compound; space group; system; experiment; method; remark; result
Zr3AlC3; P63/mmc; -; -; r²SCAN; -; ΔH_f -0.76 eV per atom
BiCoTh; F4̄3m, no. 216; -; -; r²SCAN; -; "rigidity modulus 49 GPa; modulus of elasticity 128 GPa"
Zn₂La; Imma, no. 74; -; formation enthalpy = -101.1 kJ/mol (powder, 298 K, solution calorimetry in liquid tin); r²SCAN; -; ΔH_f -0.40 eV per atom
Ge₃Te₄S₂; Fdd2, no. 43; temperature: 300; -; Boltzmann equation in r2SCAN; -; "directionally averaged lattice thermal conductivity κ_L at 300 K from the r2SCAN phonon BTE 0.29 W/mK; lowest directional κ_L at 300 K (r2SCAN, phonon BTE) 0.21 W/mK; max/min LTC anisotropy at 300 K (DFT-r2SCAN + BTE) 1.90; r2SCAN average phonon linewidth-to-frequency ratio at 300 K 5.2 %; off-diagonal share of κ_lat at 300 K with the r2SCAN meta-GGA 36 %"
AgMgP; F4̄3m, no. 216; -; -; r²SCAN; -; net magnetization 0.00 Bohr magnetons per atom
MoGaInO₆; P321, no. 150; -; -; HSE; -; calculated band gap 3.39 eV
FeCuPrBaO₅; P4mm, no. 99; -; -; r2SCAN+U; -; cell volume per atom 13.4 Å³ per atom
IrTcSi₃; P4̄c2, no. 116; -; -; r²SCAN; -; bulk modulus B_0 223 GPa
CoNi₂KO₆; Cmcm, no. 63; temperature: 300; -; Boltzmann equation in PET-MAD, on a structure that the potential relaxed and DFT didn't; -; "proportion of lattice thermal conductivity due to interband phonon tunnelling at 300 K (Boltzmann transport, machine-learned interatomic potential) 2.19 %; four-phonon scattering rate normalized to the total rate for heat-carrying phonons at 300 K (BTE with MLP force constants) 6.6 %; phonon MFP at 50% of cumulative κ_L at 300 K from the Boltzmann transport equation with an MLIP 36.6 nm; a-axis lattice thermal conductivity at 300 K (BTE, machine-learned potential) 44.00 W/mK; b-axis lattice thermal conductivity at 300 K (machine-learned interatomic potential, phonon BTE) 48.84 W/mK; c-axis lattice thermal conductivity at 300 K from the Boltzmann transport equation with a machine-learned potential 2.51 W/mK"
Co₄YLu; Immm, no. 71; (1 1 2)-oriented surface; -; r²SCAN; -; surface energy σ 1.60 J m⁻²
SnPbS₂; P2₁/m, no. 11; temperature: 600, bands: hse06, carriers: electrons, doping: 19; -; strained cells' stresses (r2SCAN+rVV10); -; longitudinal modulus C_L as entered in AMSET 61 GPa
AlLiO₂; Pna2₁, no. 33; -; -; r²SCAN; -; bulk modulus B_0 100 GPa
Ti₃Sc₂YB₁₂; P6/mmm, no. 191; -; -; r²SCAN; -; "r2SCAN resistivity of a square wire of width 8 nm at 300 K, including any spin-orbit correction 18.6 uOhm cm; Drude relaxation time at 300 K (r2SCAN, with any spin-orbit correction) 22.3 fs; Ziman resistivity ρ_e-ph at T = 77 K 0.25 uOhm cm; r²SCAN intraband plasma frequency with spin-orbit coupling correction, if any 5.19 eV; phonon-limited TCR at 300 K (r2SCAN, including any SOC correction) 0.540 % per K; ρ_max/ρ_min over directions (r2SCAN, SOC-corrected where applicable) 1.27"
V₂SrBaO₆; P6₃/mmc, no. 194; (112̄3)-oriented surface; -; r²SCAN; -; surface energy σ 0.88 J m⁻²
Cu₃NiMg₂; R3̄m, no. 166; spin-orbit: if heavy; -; r²SCAN; -; r2SCAN resistivity of a square wire of width 8 nm at 300 K, including any spin-orbit correction 18.8 uOhm cm
V₃C₈O₆; P3̄1m, no. 162; -; -; GGA-PBEsol; the magnetic order is undecided; "max. atomic moment 0.79 Bohr magnetons; spontaneous magnetization 0.20 T; magnitude of the spin polarisation P at the Fermi energy 90 %; energy change from FM to the most stable non-FM ordering 0.0 meV per magnetic atom"